Simulation summary

## AgAu3Bi4O8 (R-3m)
evGW@r2SCAN results
calculated smallest valence-to-conduction band gap at the same k-point: 1.446 eV

## Ga3Al2P2Sb3 (I-4m2)
CAM-B3LYP results
remark: doubtful: differences from other cells or methods may come from unequal k-meshes, smearings or other settings
calculated smallest valence-to-conduction band gap at the same k-point: 3.829 eV

## Sc2In2Sb3F3 (C2)
mTASK results
calculated smallest valence-to-conduction band gap at the same k-point: 0.401 eV

## Hg3Bi2S2Cl8 (C2/m)
HSE06@PBE results
calculated smallest valence-to-conduction band gap at the same k-point: 4.124 eV
experiment: band gap 3.26 eV (optical measurement)